At the HSE06 level, Mg$_2$Zn$_2$S$_3$Te (space group R3m) shows a theoretical lowest direct band-gap energy E$_{dir}$ of 1.244 eV and an orientationally averaged effective hole mass (harmonic average) of 0.415 m_0.
At the TPSSh level, HfNb$_2$O$_7$ (space group Pa$\bar{3}$) (at 4 GPa) shows a theoretical lowest direct band-gap energy E$_{dir}$ of 5.029 eV.
According to rVV10, PNO2F6 (space group Cmmm) has a theoretical lowest direct band-gap energy E$_{dir}$ of 2.996 eV.
According to HLE17, Zr$_2$Pt$_2$SnSi (space group R3m) has a theoretical lowest direct band-gap energy E$_{dir}$ of 1.209 eV.
According to LDA+SOC, GeSSe (space group P-3m1) (on the lattice of HfSSe) (remark: doubtful: the gap is so narrow that the bands may be crossed or inverted) has a theoretical lowest direct band-gap energy E$_{dir}$ of 0.243 eV.
At the DD-PBE0 level, Zr$_2$Pt$_2$GaSb (space group I$\bar{4}$2d) (+2.4% uniaxial deformation along [110]) shows a theoretical lowest direct band-gap energy E$_{dir}$ of 1.188 eV.
At the HSE06 level, Ba$_2$ScBiO$_6$ (space group Fm$\bar{3}$m) shows a theoretical lowest direct band-gap energy E$_{dir}$ of 3.483 eV.
According to B3LYP, MgCd2Hg2Te5 (space group R3m) (+2% biaxial strain in the (0001) plane, other dimensions held) (remark: doubtful: the k-mesh, or the interpolation on it, may be too coarse) has a theoretical lowest direct band-gap energy E$_{dir}$ of 0.836 eV.
At the vdW-DF-cx level, 2H-molybdenum ditelluride (+2.4% shear, axes [11$\bar{2}$0] and [0001]) shows a theoretical lowest direct band-gap energy E$_{dir}$ of 0.995 eV. As measured, MoTe2 (P63/mmc) has a smallest direct gap of 1.06 eV (roughly, as the A exciton's energy, at an unstated temperature, by spectroscopic ellipsometry, on exfoliated multilayer flakes).
According to GW (G0W0@r2SCAN), Sc$_2$InN$_3$ (space group P$\bar{3}$m1) (-0.5% uniaxial deformation along [0001]) has a theoretical lowest direct band-gap energy E$_{dir}$ of 3.340 eV.
According to HSE06, ZnHgSeTe (space group P3m1) (+3% biaxial strain in the (001) plane, other dimensions held) has a theoretical lowest direct band-gap energy E$_{dir}$ of 0.152 eV.
At the DD-r2SCANH level, cubic zirconium dioxide (space group Fm$\bar{3}$m) shows a theoretical lowest direct band-gap energy E$_{dir}$ of 5.924 eV. In experiments on ZrO2 (monoclinic, P21/c), the smallest direct gap is 5.3 eV (electron energy loss spectroscopy).
At the B3LYP level, Mg$_2$CdZnO$_4$ (space group P4mm) (under biaxial strain of -4.5% in the (001) plane) shows a theoretical lowest direct band-gap energy E$_{dir}$ of 3.169 eV.
According to PBEsol, Cd$_3$Sn$_3$Se$_5$Te (space group P3m1) has a theoretical lowest direct band-gap energy E$_{dir}$ of 0.920 eV.
According to GW (G0W0@r2SCAN), BeHg$_3$S$_4$ (space group I$\bar{4}$2m) (under biaxial strain of +1% in the (001) plane) has a theoretical lowest direct band-gap energy E$_{dir}$ of 1.310 eV.
At the RS-DDH level, cesium hexachloroantimonate(V) (CsSbCl$_6$) (space group R$\bar{3}$) (+2.4% (0001) biaxial strain, out-of-plane dimension fixed) shows a theoretical lowest direct band-gap energy E$_{dir}$ of 4.956 eV.